DFT results

Ca2Pd3AuSi4 in P-4m2, no. 115 by DFT (r2SCAN) => unit cell dimension a 4.235 angstrom, c lattice constant 9.880 angstrom
foordite tin niobate by DFT (r2SCAN) => unit cell dimension a 17.17 angstrom, b lattice parameter 4.891 angstrom, c lattice constant 5.587 angstrom, β angle of the conventional unit cell 91.42 deg; vs observed: SnNb2O6 (C2/c): a = 17.12 Å (film, 20 nm, X-ray diffraction, on the paper's own axes)
Ta4Mo2RuCo in R-3m, no. 166, W_Mo center, on 1 of 8 sublattice sites by DFT (r2SCAN) => unit cell dimension a 4.479 angstrom, c lattice constant 21.95 angstrom, avg. dopant–NN distance (8 neighbors) 2.747 angstrom, relative variation of the volume per atom 0.094 %
ScZnSn in Pnma, no. 62 by DFT (r2SCAN) => unit cell dimension a 6.796 angstrom, b lattice parameter 4.298 angstrom, c lattice constant 8.278 angstrom
HfMoO4 in I41/amd, no. 141, Sb_Mo center, on 1 of 4 sublattice sites by DFT (r2SCAN) => unit cell dimension a 5.025 angstrom, c lattice constant 10.07 angstrom, avg. dopant–NN distance (8 neighbors) 2.228 angstrom, relative variation of the volume per atom 1.984 %
SrAl4O7 (strontium dialuminate) in C2/c, no. 15, Zr_Al center (site 1 of 2), on 1 of 8 sublattice sites by hybrid DFT (HSE06) => unit cell dimension a 13.31 angstrom, b lattice parameter 9.317 angstrom, c lattice constant 5.571 angstrom, avg. dopant–NN distance (4 neighbors) 2.069 angstrom, relative variation of the volume per atom 4.033 %
CoPt2Cu in I4/mmm, no. 139 by DFT (r2SCAN) => unit cell dimension a 3.857 angstrom, c lattice constant 7.240 angstrom, crystallographic density Dx 15.81 g cm⁻³, mean NN distance 2.645 angstrom, shortest interatomic distance d_min 2.645 angstrom
BaNb2O6 (barium metaniobate) in Pbam, no. 55 by DFT (r2SCAN) => unit cell dimension a 6.129 angstrom, b lattice parameter 10.47 angstrom, c lattice constant 3.898 angstrom